Calculated properties

* RbSn2Cl5 (I4/mcm): r2SCAN+rVV10 volume 28.0 Å³ per atom
* Cr3GaB4 (Pmmm): DFT (r2SCAN) volume 8.8 Å³ per atom
* PbFCl-type zirconium oxysulfide: DFT (r2SCAN) volume 13.8 Å³ per atom [experiment: ZrOS (P213): volume 15.40 Å³/atom (diffraction)]
* lead chromate (I41/a): r2SCAN+rVV10 volume 13.7 Å³ per atom [experiment: PbCrO4 (P21/c): volume 14.62 Å³/atom (diffraction)]
* LuNiGa5 (P4/mmm): DFT (r2SCAN) volume 16.6 Å³ per atom
* HoBiO3 (R3c): DFT (r2SCAN) volume 15.6 Å³ per atom
* TlBi2O2Cl5 (Cc): HSE06+D3 volume 21.9 Å³ per atom
* SrAl6 (P42/mnm): DFT (r2SCAN) volume 20.3 Å³ per atom